Simulation summary

H<sub>6</sub>Mg<sub>3</sub>Mo [R-3] was studied in DFT-r2SCAN, where its electron DOS effective mass equals 1.7 mₑ, its effective density of states in the conduction band at 300 K equals 5.3e+19 cm⁻³, its energy distance from the lowest conduction band to the next equals 0.14 eV, its effective mass of a hole (m*<sub>h</sub>) equals 0.92 mₑ, its hole density-of-states effective mass equals 6.0 mₑ and its hole effective density of states (Nv) at 300 K equals 3.7e+20 cm⁻³.

Within r²SCAN+U, K<sub>2</sub>MnCl<sub>4</sub>·2H<sub>2</sub>O [I-42m] is found to have an electron band mass of 0.42 mₑ.

F<sub>6</sub>MnPt [R-3] was studied in r²SCAN+U, where its K/μ equals 1.39, its longitudinal sound velocity v<sub>L</sub> equals 3.18 km s⁻¹, its transverse elastic wave velocity v<sub>t</sub> equals 1.93 km s⁻¹, its average sound speed v<sub>avg</sub> equals 2.13 km s⁻¹, its Debye temperature equals 268 K and its minimum lattice thermal conductivity equals 0.70 W/(m K).

Mg<sub>4</sub>MnSeTe<sub>4</sub> [I-4] was studied in r²SCAN+rVV10 shifted to the HSE06 gap, where its direct optical absorption onset E<sub>onset</sub> at 1 μm⁻¹ equals 3.33 eV, its computed blueshift of the absorption onset from the bandgap equals 0.13 eV, its direct optical absorption onset E<sub>onset</sub> at 10 μm⁻¹ equals 4.08 eV, its α<sub>direct</sub> at λ = 589 nm equals 0.00 per μm and its maximum theoretical PV efficiency for a 0.5-micrometer-thick absorber (direct absorption only) equals 2.3 %.

Within DFT-r2SCAN, La8Te [P-62m] is found to have a n(Te 5p) per atom summed over filled states of 4.3 and a normalized first moment of the occupied Te 5p projected density of states about E<sub>F</sub> of -3.98 eV.

C<sub>22</sub>H<sub>20</sub>F<sub>12</sub>HgN<sub>4</sub>P<sub>2</sub> [P-1] was studied in r²SCAN+rVV10, where its energy spacing of the two uppermost valence bands equals 0.19 eV.

Within DFT-r2SCAN, MgO<sub>6</sub>Rh<sub>3</sub> [P2/m] is found to have a volume of 10.9 Å³ per atom.

SrCu2Al3 [Cmcm] was studied in DFT-r2SCAN, where its avg. Bader vol. (Sr) equals 19.9 Å3, its avg. Bader vol. (Cu) equals 21.4 Å3 and its avg. Bader vol. (Al) equals 15.7 Å3.

C<sub>5</sub>H<sub>4</sub>O<sub>3</sub>N<sub>2</sub> [Cmc2<sub>1</sub>] was studied in r²SCAN+rVV10, where its hydrostatic pressure coefficient of the energy gap equals -11.0 meV/GPa, its computed volumetric deformation potential of the energy gap equals 0.22 eV, its computed logarithmic volume derivative of the minimum direct bandgap equals 0.70 eV and its bulk modulus of elasticity equals 20.4 GPa.

Within r²SCAN+U+rVV10, Cl<sub>6</sub>Cs<sub>3</sub>V [P2<sub>1</sub>/c] is found to have a volume of 33.8 Å³ per atom.

KO<sub>6</sub>ScSe<sub>2</sub> [Pnma] was studied in DFT-HSE06, where its computed E<sub>g</sub>^dir equals 5.45 eV and its computed band gap including spin-orbit coupling equals 5.37 eV. When KO6ScSe2 (Pnma) is measured, the optical gap is 5.4 eV (298 K, UV-vis diffuse reflectance).

AuCu<sub>12</sub>Pt<sub>3</sub> [P4/mmm] was studied in DFT-r2SCAN, where its formation energy from the elements equals -0.14 eV per atom.

fluorite-type Cl<sub>2</sub>Sr was studied in DFT-HSE06, where its computed E<sub>g</sub>^dir equals 6.82 eV and its computed band gap including spin-orbit coupling equals 6.67 eV. Experiment gives it a band gap of 7.5 eV (Cl K and L2).

Within r²SCAN+rVV10, RbKZn2BiAs [P3m1] is found to have an average net Bader charge per Rb atom of 0.74 e, an average net Bader charge per K atom of 0.77 e, an average net Bader charge per Zn atom of 0.23 e, an average net Bader charge per Bi atom of -0.85 e and an average net Bader charge per As atom of -1.13 e.

Within r²SCAN+rVV10, AcIBrF [R3m] is found to have an electric field gradient V<sub>zz</sub> at Br of 1.45 ×10²¹ V/m², an electric field gradient asymmetry η at the bromine nucleus of 0.00, a Br quadrupolar coupling magnitude of 10.8 MHz, a highest Br NQR frequency of 5.42 MHz, an electric field gradient V<sub>zz</sub> at F of -4.30 ×10²¹ V/m² and an electric field gradient asymmetry η at the fluorine nucleus of 0.00.

Mg3Rh3Bi [R-3m] was studied in DFT-r2SCAN, where its ħω_p equals 3.46 eV, its RMS Fermi velocity equals 3.99 ×10⁵ m/s, its bulk resistivity × electron mean free path equals 18.7 ×10⁻¹⁶ Ω m², its plasma frequency along the direction where it is lowest equals 3.42 eV, its highest plasma frequency ω<sub>p</sub> in any direction equals 3.48 eV and its resistivity–mean free path product along the best axis equals 17.2 ×10⁻¹⁶ Ω m².

Cl<sub>6</sub>CrCsIn<sub>2</sub> [Pmn2<sub>1</sub>] was studied in r²SCAN+U+rVV10, where its In quadrupolar coupling magnitude equals 64.9 MHz, its highest In NQR frequency equals 10.6 MHz, its electric field gradient V<sub>zz</sub> at Cr equals 1.89 ×10²¹ V/m², its electric field gradient asymmetry η at the chromium nucleus equals 0.07, its Cr quadrupolar coupling magnitude equals 6.84 MHz and its highest Cr NQR frequency equals 3.42 MHz.

Within r²SCAN+rVV10, La<sub>5</sub>P<sub>4</sub>Se [Immm] (remark: metallic, and in good metals electrons carry most of the heat) is found to have a K/μ of 1.66, a longitudinal sound velocity v<sub>L</sub> of 5.13 km s⁻¹, a transverse elastic wave velocity v<sub>t</sub> of 2.96 km s⁻¹, an average sound speed v<sub>avg</sub> of 3.29 km s⁻¹, a Debye temperature of 323 K and a minimum lattice thermal conductivity of 0.67 W/(m K).

Within DFT-r2SCAN, Ir<sub>3</sub>P<sub>2</sub>Sr [C2/m] is found to have a volume of 16.3 Å³ per atom.

Within DFT-r2SCAN, Na3Sc2InS6 [C2/m] is found to have an electron band mass of 0.80 mₑ.

CrMo<sub>5</sub> [Cmmm] was studied in DFT-r2SCAN, where its PDOS(E<sub>F</sub>) of molybdenum 4d orbitals per eV per atom of Mo equals 0.37 and its PDOS(E<sub>F</sub>) of chromium 3d orbitals per eV per atom of Cr equals 0.48.

AlCa<sub>3</sub>Ni<sub>3</sub> [Cmcm] was studied in DFT-r2SCAN, where its ε″ (interband, 3 eV) equals 9.2 and its ε″ (interband, 5 eV) equals 2.8.

ordered VI<sub>1.5</sub>Br<sub>0.5</sub> [C2/m] was studied in r²SCAN+U+rVV10 shifted to the HSE06 gap, where its static index of refraction (electronic only) equals 2.10, its electronic dielectric constant equals 4.39, its refractive index at 589 nm equals 2.16, its long-wavelength birefringence equals 0.072, its Δn at 589 nm equals 0.085 and its constringence equals 22.

K<sub>3</sub>NdTb<sub>2</sub>Te<sub>6</sub> [C2/m] was studied in r²SCAN+rVV10 (remark: 4f levels left out), where its hull distance equals 1 meV atom⁻¹, its D<sub>calc</sub> equals 5.22 g/cc and its ΔH<sub>f</sub> (incl. SOC) equals -1.651 eV per atom.

Within DFT-r2SCAN, Ag<sub>13</sub>Au<sub>2</sub> [P-1] is found to have a computed E<sub>g</sub> of 0.00 eV.

Within DFT-r2SCAN, InMgS<sub>4</sub>Sc [Imma] is found to have an elastic constant C<sub>11</sub> of 121 GPa, an elastic constant C<sub>12</sub> of 40.2 GPa, an elastic constant C<sub>13</sub> of 65.6 GPa, an elastic constant C<sub>22</sub> of 130 GPa, an elastic constant C<sub>23</sub> of 61.6 GPa and an elastic constant C<sub>33</sub> of 99.7 GPa.

ordered Ba<sub>0.5</sub>Sr<sub>0.5</sub>Ge [Pmc2<sub>1</sub>] was studied in DFT-r2SCAN, where its wavelength of the dip in reflectivity equals 520 nm and its reflectance R(λ<sub>dip</sub>) equals 39 %.

Within DFT-r2SCAN, Cu<sub>3</sub>MgZn<sub>9</sub> [C2/m] is found to have an average net Bader charge per Mg atom of 1.61 e, an average net Bader charge per Cu atom of -0.32 e and an average net Bader charge per Zn atom of -0.07 e.

F<sub>2</sub>K<sub>3</sub>O<sub>5</sub>Pu<sub>2</sub> [P-1] was studied in r²SCAN+U, where its hull distance equals 87 meV atom⁻¹ and its D<sub>calc</sub> equals 5.82 g/cc.

NiSbV [P4/nmm] was studied in DFT-r2SCAN, where its V-site μ<sub>spin</sub> magnitude (incl. SOC) equals 1.40 μ_B.

Within DFT-r2SCAN, Ga<sub>2</sub>NbO<sub>9</sub>Sr<sub>3</sub> [P-3m1] is found to have an elastic constant C<sub>11</sub> of 287 GPa, an elastic constant C<sub>12</sub> of 111 GPa, an elastic constant C<sub>13</sub> of 111 GPa, an elastic constant C<sub>33</sub> of 294 GPa, an elastic constant C<sub>44</sub> of 89.1 GPa and an elastic constant C<sub>14</sub> of 1.5 GPa.

Ti6P2N [C2/m] was studied in DFT-r2SCAN, where its shear elastic modulus equals 97.3 GPa, its Young's modulus equals 245 GPa, its Poisson's ratio σ equals 0.26, its D<sub>calc</sub> equals 4.85 g/cc, its bulk modulus of elasticity equals 170 GPa and its universal elastic anisotropy index equals 0.25.